Simulation summary

| compound | space group | system | method | volume [Å^3/atom] | experiment |
|---|---|---|---|---|---|
| barium titanium sulfide | Cmc2₁ | - | r2SCANh | 23.3 | BaTiS3 (P63/mmc): volume 22.92 Å³/atom (diffraction) |
| Fe₂₄AsSe₃S₂₀ | Cmm2 | - | DFT-r2SCAN | 20.0 | - |
| Mg₂MnAl₃ | Ama2 | - | DFT-r2SCAN | 17.2 | - |
| ScTaO₃ | C2 | spin polarization neglected | r2SCAN+U | 11.5 | - |
| CoTi₂WN₅ | C2/m | - | DFT-r2SCAN | 10.4 | - |
| InNbRuS₅ | P1 | - | r2SCAN+rVV10 | 19.8 | - |
| silver(II) oxide | P2₁/c | - | DFT-HSE06 | 14.0 | volume 13.33 Å³/atom (diffraction) |
| Nb₂Fe | Pmmm | - | DFT-r2SCAN | 15.8 | - |
| Ti₂Si₂O₇ | P2₁/c | - | r2SCAN+U | 11.0 | - |
| SbBr₃Cl₆ | P1̄ | - | optB86b-vdW | 31.0 | - |
| ScNiAs | F-43m | - | DFT-r2SCAN | 16.2 | - |
| Cu₃Nb₂O₆ | P6/mmm | spin polarization neglected | DFT-r2SCAN | 14.7 | - |
| titanium niobium oxide | P2₁/c | spin polarization neglected | r2SCAN+rVV10 | 11.4 | - |
| AuGa₃O₆ | P2/m | - | DFT-r2SCAN | 11.7 | - |
| Sr₅PtC₂S₂ | Cmcm | - | DFT-r2SCAN | 27.4 | - |
| CoSc₂ZrO₆ | Ibca | - | r2SCAN+U | 11.9 | - |